Calculated properties

* La₄CON₂ (R-3m): r2SCAN volume 19 Å³/atom
* delafossite CuInO2 (R-3m): r2SCAN+U+rVV10 volume 14 Å³/atom [expt.: volume 13.60 Å³/atom (diffraction)]
* K3(O2)Br (P4/mmm): r2SCAN+rVV10 volume 26 Å³/atom
* copper vanadium oxide (CuVO₂) (C2/m): r2SCAN+U volume 11 Å³/atom
* ScAsSe (P4/nmm): PBEsol volume 19 Å³/atom
* antiperovskite La3InO (Pm-3m): r2SCAN volume 26 Å³/atom
* CdBe3Se4 (Pmn21): HSE06 volume 20 Å³/atom
* gold scandium telluride (AuScTe₂) (P-3m1): r2SCAN+rVV10 volume 26 Å³/atom
* magnesium carbide (MgC) (Fm-3m): r2SCAN volume 12 Å³/atom
* Li2HfP2 (P-3m1): r2SCAN+rVV10 volume 17 Å³/atom
* Pd4Cu5 (I4/mmm): r2SCAN volume 13 Å³/atom
* scandium titanium oxide (Sc₄TiO₈) (Amm2): r2SCAN volume 13 Å³/atom
* Al2BiP (I-42d): r2SCAN volume 26 Å³/atom
* Y₄CN (Imma): r2SCAN volume 22 Å³/atom
* NaLiCuAsS₄ (I-4): r2SCAN+rVV10 volume 20 Å³/atom
* ScC₂O₄N₂H₄F (P4/n): HSE06 volume 12 Å³/atom